Simulation summary

LuGaAl2O6 (#146) was studied in MACE-MPA-0 (machine-learned potential), where its stiffness matrix element C44 equals 87.54 GPa, its polycrystalline Poisson's ratio ν (Hill average) equals 0.294, its longitudinal sound speed in the polycrystalline material equals 6.944 km/s, its transverse sound velocity v_t of the polycrystalline aggregate equals 3.751 km/s and its Debye temperature (elastic) equals 575.9 K. TlSbO2 (#99) was studied in MACE-MPA-0+D3(BJ) (machine-learned potential), where its stiffness matrix element C44 equals 13.63 GPa and its polycrystalline Poisson's ratio ν (Hill average) equals 0.269. Within SevenNet-0 (machine-learned potential), BaGaBO3F2 (#190) is found to have a stiffness matrix element C44 of 27.64 GPa. Within DFT (PBE), face-centered cubic Pd is found to have a stiffness matrix element C44 of 63.83 GPa, a polycrystalline Poisson's ratio ν (Hill average) of 0.382, a longitudinal sound speed in the polycrystalline material of 4.431 km/s, a transverse sound velocity v_t of the polycrystalline aggregate of 1.934 km/s and a Debye temperature (elastic) of 261.8 K. Experiment gives it a C44 of 71.73 GPa (single crystal, 300 K), a Poisson's ratio of 0.39 (fcc, 298 K, annealed), a longitudinal speed of sound of 4540 m/s (fcc, 293 K), a transverse speed of sound of 1.9 km/s (fcc) and a Debye temperature of 274 K (low-temperature value). Th2Cu (#140) was studied in PET-OMat-S (machine-learned potential), where its stiffness matrix element C44 equals 24.76 GPa, its polycrystalline Poisson's ratio ν (Hill average) equals 0.376, its longitudinal sound speed in the polycrystalline material equals 2.796 km/s, its transverse sound velocity v_t of the polycrystalline aggregate equals 1.246 km/s and its Debye temperature (elastic) equals 141.9 K. Within PET-OMat-S (machine-learned potential), SrFeNO2 (#123) is found to have a stiffness matrix element C44 of 40.20 GPa, a polycrystalline Poisson's ratio ν (Hill average) of 0.268, a longitudinal sound speed in the polycrystalline material of 5.906 km/s, a transverse sound velocity v_t of the polycrystalline aggregate of 3.323 km/s and a Debye temperature (elastic) of 477.5 K. Mg2GeSiO6 (R3) was studied in rigid-ion Morse (force field), where its stiffness matrix element C44 equals 63.83 GPa, its polycrystalline Poisson's ratio ν (Hill average) equals 0.302, its longitudinal sound speed in the polycrystalline material equals 8.563 km/s, its transverse sound velocity v_t of the polycrystalline aggregate equals 4.558 km/s and its Debye temperature (elastic) equals 713.9 K. fcc Ir was studied in DFT (PBE), where its stiffness matrix element C44 equals 255.7 GPa, its polycrystalline Poisson's ratio ν (Hill average) equals 0.238, its longitudinal sound speed in the polycrystalline material equals 5.415 km/s, its transverse sound velocity v_t of the polycrystalline aggregate equals 3.173 km/s and its Debye temperature (elastic) equals 430.1 K. Experiment gives it a C44 of 256 GPa (single crystal, 300 K), a Poisson's ratio of 0.262 (fcc, 298 K, annealed), a longitudinal speed of sound of 5380 m/s (fcc, 293 K), a transverse speed of sound of 3050 m/s (fcc) and a Debye temperature of 420 K (calorimetric, limit T to 0 K). Within PET-MAD-S 1.6 (machine-learned potential), Mg3SSe2 (#164) is found to have a stiffness matrix element C44 of 47.32 GPa, a polycrystalline Poisson's ratio ν (Hill average) of 0.219, a longitudinal sound speed in the polycrystalline material of 6.003 km/s, a transverse sound velocity v_t of the polycrystalline aggregate of 3.599 km/s and a Debye temperature (elastic) of 440.0 K. Cd4SSe2Te (P3m1) was studied in DFT (PBEsol) (remark: doubtful), where its stiffness matrix element C44 equals 11.87 GPa, its polycrystalline Poisson's ratio ν (Hill average) equals 0.394, its longitudinal sound speed in the polycrystalline material equals 3.415 km/s, its transverse sound velocity v_t of the polycrystalline aggregate equals 1.431 km/s and its Debye temperature (elastic) equals 157.4 K. Within MACE-MPA-0 (machine-learned potential), Fe2Co4InSb (R-3m) is found to have a stiffness matrix element C44 of 49.52 GPa. HgZnSSe (R3m) was studied in Stillinger-Weber (force field), where its stiffness matrix element C44 equals 25.20 GPa, its polycrystalline Poisson's ratio ν (Hill average) equals 0.334, its longitudinal sound speed in the polycrystalline material equals 3.942 km/s, its transverse sound velocity v_t of the polycrystalline aggregate equals 1.966 km/s and its Debye temperature (elastic) equals 228.4 K. Y4MnFe3Si4 (#115) was studied in PET-OMat-S (machine-learned potential), where its stiffness matrix element C44 equals 46.62 GPa, its polycrystalline Poisson's ratio ν (Hill average) equals 0.254, its longitudinal sound speed in the polycrystalline material equals 5.263 km/s, its transverse sound velocity v_t of the polycrystalline aggregate equals 3.023 km/s and its Debye temperature (elastic) equals 382.3 K. TiCuBi (P63/mmc) was studied in SevenNet-l3i5 (machine-learned potential) (remark: doubtful: it relaxed to a cell whose proportions differ from the given one's by over 8%), where its stiffness matrix element C44 equals 23.83 GPa and its polycrystalline Poisson's ratio ν (Hill average) equals 0.459. wurtzite AlN was studied in SevenNet-l3i5 (machine-learned potential), where its stiffness matrix element C44 equals 109.9 GPa, its polycrystalline Poisson's ratio ν (Hill average) equals 0.257, its empirical Vickers hardness estimate equals 17.34 GPa, its longitudinal sound speed in the polycrystalline material equals 10.47 km/s, its transverse sound velocity v_t of the polycrystalline aggregate equals 5.988 km/s and its Debye temperature (elastic) equals 901.0 K. Measurements on it find a C44 of 124.6 GPa (single crystal, 300 K), a Poisson's ratio of 0.25 (ceramic, 298 K), a Knoop hardness of 1200 kgf/mm², or 11.77 GPa (ceramic, 100 g load), a longitudinal speed of sound of 11350 m/s, a transverse speed of sound of 6333 m/s, or 6.333 km/s (wurtzite) and a Debye temperature of 1150 K (wurtzite). Within MACE-MPA-0 (machine-learned potential), SrV2As2 (#164) is found to have a stiffness matrix element C44 of 10.00 GPa, a polycrystalline Poisson's ratio ν (Hill average) of 0.390, a longitudinal sound speed in the polycrystalline material of 3.951 km/s, a transverse sound velocity v_t of the polycrystalline aggregate of 1.680 km/s and a Debye temperature (elastic) of 203.0 K. Fe3C2Ge (#194) was studied in PET-OMat-S (machine-learned potential), where its stiffness matrix element C44 equals 16.71 GPa, its polycrystalline Poisson's ratio ν (Hill average) equals 0.400, its longitudinal sound speed in the polycrystalline material equals 5.513 km/s, its transverse sound velocity v_t of the polycrystalline aggregate equals 2.247 km/s and its Debye temperature (elastic) equals 353.5 K. Pb4SSe2Te (#160) was studied in PET-OMat-S (machine-learned potential), where its stiffness matrix element C44 equals 35.04 GPa. Sc4AlN5 (#166) was studied in SevenNet-l3i5+D3(BJ) (machine-learned potential), where its stiffness matrix element C44 equals 128.4 GPa, its polycrystalline Poisson's ratio ν (Hill average) equals 0.250, its longitudinal sound speed in the polycrystalline material equals 9.391 km/s, its transverse sound velocity v_t of the polycrystalline aggregate equals 5.422 km/s and its Debye temperature (elastic) equals 815.6 K. Within DFT (PBE), Co (Fd-3m) is found to have a stiffness matrix element C44 of 92.15 GPa, a maximum atom-resolved spin moment of 1.860 Bohr magnetons, a polycrystalline Poisson's ratio ν (Hill average) of 0.310, a longitudinal sound speed in the polycrystalline material of 5.904 km/s, a transverse sound velocity v_t of the polycrystalline aggregate of 3.097 km/s and a Debye temperature (elastic) of 456.7 K. In experiments on Co (P63/mmc), the longitudinal speed of sound is 5.88 km/s (293 K) and the transverse speed of sound is 3.1 km/s (293 K). In experiments on Co (fcc + hcp), the Poisson's ratio is 0.32 (polycrystal, cast, mixed 33% fcc and 67% hcp). In experiments on Co (hcp, P63/mmc), the Debye temperature is 452 K (0 K, calorimetric). In experiments on Co (phase not stated), the ordered moment is 1.71 μB (for Co, net of 3d and 4s parts, neutron diffraction). Cu (Fm-3m) was studied in DFT (PBEsol), where its stiffness matrix element C44 equals 95.04 GPa. Experiment gives it a C44 of 75 GPa (cubic, single crystal, 298 K). Within MACE-MPA-0 (machine-learned potential), LaSi2TaO8 (#119) is found to have a stiffness matrix element C44 of 54.82 GPa, a polycrystalline Poisson's ratio ν (Hill average) of 0.330, a longitudinal sound speed in the polycrystalline material of 6.857 km/s, a transverse sound velocity v_t of the polycrystalline aggregate of 3.458 km/s and a Debye temperature (elastic) of 502.8 K. Within EAM (force field), Ta2WCo9 (#160) is found to have a stiffness matrix element C44 of 50.75 GPa, a polycrystalline Poisson's ratio ν (Hill average) of 0.395, a longitudinal sound speed in the polycrystalline material of 4.762 km/s, a transverse sound velocity v_t of the polycrystalline aggregate of 1.983 km/s and a Debye temperature (elastic) of 289.9 K. Within MACE-MPA-0 (machine-learned potential), AlB2-type ThAl2 is found to have a stiffness matrix element C44 of 78.85 GPa, a polycrystalline Poisson's ratio ν (Hill average) of 0.223, a longitudinal sound speed in the polycrystalline material of 4.979 km/s, a transverse sound velocity v_t of the polycrystalline aggregate of 2.973 km/s and a Debye temperature (elastic) of 343.1 K.